1. hexagonal In2SrP2 (P63/mmc, No. 194), +1.5% uniaxial strain parallel to [0001]: GGA-PBEsol electron band mass 0.06 m_e
2. tetragonal Gd2SiMoO8 (I-4, No. 82): GGA-PBEsol calculated energy gap 2.3 eV
3. tetragonal TiO2 (P42/nmc, No. 137), with the lattice vectors of HfO2: GW (G0W0 from PBE) calculated minimum direct band gap 3.232 eV [expt.: unstrained TiO2 (anatase, I41/amd): smallest direct gap = 3.5 eV]
4. Ge2N2O (Cmc21), +3% biaxial strain in the (001) plane: GGA-PBE direction-averaged in-plane stress σ_ip (positive for tension) 5.988 GPa
5. B1 ScN, -3.6% uniaxial strain parallel to [110]: GGA-PBEsol V/N 11 Å³/atom [expt.: unstrained ScN (Fm-3m): volume = 10.94 Å³/atom (diffraction)]
6. rhombohedral SnZr3O8 (R-3, No. 148): TPSS electron band mass 0.86 m_e
7. hexagonal Li2AsCl (P-6m2, No. 187): DFT-LDA DOS within ~0.2 eV of E_F 0.094 states/eV per atom
8. Sn2Cd2Se3Te (Pmmm), +2.25% biaxial strain in the (001) plane: PET-OMAD-S (machine-learned potential) V/N 26 Å³/atom
9. hexagonal Ga2Sr (P6/mmm, No. 191): TPSS enthalpy of formation -0.5 eV/atom
10. orthorhombic SnSi7 (Pmm2, No. 25): DFT-LDA lowest optical phonon frequency at Γ (imaginary shown as negative) 82.38 cm-1
11. rhombohedral In2Sc3N5 (R-3m, No. 166): GGA-PBEsol calculated energy gap 0.6 eV
12. Li2AgAl (Fm-3m): PET-OMat-S (machine-learned potential) (remark: without LO-TO splitting) highest-frequency Γ mode without LO–TO splitting 383 cm-1